Calculated properties

* delta-FeSe: CHGNet 0.3.0 (machine-learned potential) V/N 16 Å^3/atom; vs lab value: volume = 17.02 Å³/atom (diffraction)
* ZrSiTe in P4/nmm, no. 129: r²SCAN+D3(BJ) V/N 22 Å^3/atom; vs lab value: volume = 21.66 Å³/atom (295 K, diffraction)
* Sc₃InGa₂N₆ in C2/m, no. 12: MACE-MPA-0 (machine-learned potential) V/N 11 Å^3/atom
* CsCl-type AuMg: EAM (force field) V/N 19 Å^3/atom; vs lab value: volume = 17.48 Å³/atom (diffraction)
* PdTeSe in P2₁3, no. 198: DFT (r2SCAN) V/N 23 Å^3/atom
* Sr₄Hf₃ZrO₁₂ in P4/m, no. 83: DFT (PBEsol) V/N 14 Å^3/atom
* Ga2SeS in P3m1: PET-OMAD-S+D3(BJ) (machine-learned potential) V/N 21 Å^3/atom
* MgTe₃ in P4̄2₁m, no. 113: PET-OMat-S (machine-learned potential) V/N 35 Å^3/atom
* La₃AlO₆ in Cmc2₁, no. 36: DFT (r2SCAN) V/N 16 Å^3/atom
* MgAg₂La in Fm3̄m, no. 225: DFT (r2SCAN) V/N 24 Å^3/atom
* Si₃C in P4̄m2, no. 115: DFT (PBEsol) V/N 15 Å^3/atom
* NaNbO₃ in R3m, no. 160: DFT (PBE) V/N 13 Å^3/atom; vs lab value: NaNbO3 (Pbcm): volume = 11.88 Å³/atom (diffraction)
* BaCa₂F₆ in P3̄m1, no. 164: SevenNet-l3i5 (machine-learned potential) V/N 16 Å^3/atom
* NiRhCuAl in Pmm2, no. 25: PET-OMat-S (machine-learned potential) V/N 13 Å^3/atom
* ScGaAs₂ in P3m1, no. 156: PET-MAD-S 1.6 (machine-learned potential) V/N 26 Å^3/atom
* Cd₃ZnSSe₃ in Cm, no. 8: Stillinger-Weber (force field) V/N 26 Å^3/atom
* NaSbTeSe in P2/m: DFT (LDA) V/N 27 Å^3/atom
* Ni₃In₂Sb₂ in C2/m, no. 12: PET-OMat-S (machine-learned potential) V/N 18 Å^3/atom
* La2Zn6Ge3 in P-62m: DFT (r2SCAN) V/N 19 Å^3/atom; vs lab value: volume = 19.41 Å³/atom (diffraction)
* MgSn₂O₃ in C2/m, no. 12: PET-OMat-S+D3(BJ) (machine-learned potential) V/N 17 Å^3/atom
* Sc₂GeSiO₇ in Cm, no. 8: DFT (PBE) V/N 12 Å^3/atom
* HfSSe in P2/m, no. 10: optB88-vdW V/N 24 Å^3/atom
* ZrN in P63/mmc: DFT (PBEsol) V/N 12 Å^3/atom; vs lab value: ZrN (Fm-3m): volume = 11.99 Å³/atom (diffraction)
* LaYCl₆ in P6̄, no. 174: DFT (PBEsol) V/N 24 Å^3/atom
* HFeSe₂ in Pnnm, no. 58: DFT (PBE) V/N 14 Å^3/atom
* rock-salt KI: DFT (PBE) V/N 46 Å^3/atom; vs lab value: volume = 43.78 Å³/atom (diffraction)
* Pb₂TeS in R3̄m, no. 166: DFT (PBE) V/N 31 Å^3/atom
* SiAl₂ in P3̄m1, no. 164: PW91 V/N 16 Å^3/atom
* Mg₆Sb₃As in R3̄m, no. 166: PET-OMat-S (machine-learned potential) V/N 28 Å^3/atom
* Ni4Si3Ge in Pm: PET-OMat-S (machine-learned potential) V/N 12 Å^3/atom
* FeCo5 in Cm: DFT (PBEsol) V/N 10 Å^3/atom
* In4AsPSb2 in Pm: DFT (PBE) V/N 32 Å^3/atom